MgLi$_2$O$_2$ (space group P-3m1); HSE; calculated band gap: 6.88 eV
RbB$_2$F$_7$ (space group C2); r2SCAN, of the electrons alone, at long wavelengths; birefringence: 0.015; refractive index: 1.313
barium cadmium diphosphate (BaCdP$_2$O$_7$) (space group P-1); HSE; calculated band gap: 5.80 eV
BeNaBO$_3$ (space group P6$_3$/m); r2SCAN+rVV10; volume: 9.9 Å³/atom
Ga$_4$Ir$_4$Ca$_3$ (space group I-43m); r²SCAN; calculated band gap: 0.00 eV
GaBaGeH (space group P3m1); r2SCAN+rVV10; calculated least direct gap: 0.73 eV
ordered MoTe$_{0.5}$S$_{1.5}$ (space group P3m1); r2SCAN+D4, averaged at 300 K; mean hole mass: 1.25 mₑ
K2SiO3 (space group Cmcm); r2SCAN, of the electrons alone, at long wavelengths; refractive index: 1.542; birefringence: 0.021 [measured: K2SiO3 (phase not stated): refractive index 1.521 (at 589 nm, middle principal value, 298 K)]
In$_2$MgSiP$_4$ (space group I-42m); a fit to the RPA's screening (on r2SCAN's bands); inverse range of the screening: 1.20 Å⁻¹
CaPo6Te2 (space group P4/nmm); r²SCAN; volume: 36.1 Å³/atom
sodium antimony hexafluoride (NaSbF$_6$) (space group R-3); r²SCAN; volume: 15.1 Å³/atom [measured: NaSbF6 (Fm-3m): volume 17.13 Å³/atom (diffraction)]
InAlAs2 (space group R3m); r2SCAN+rVV10; formation energy: -0.46 eV/atom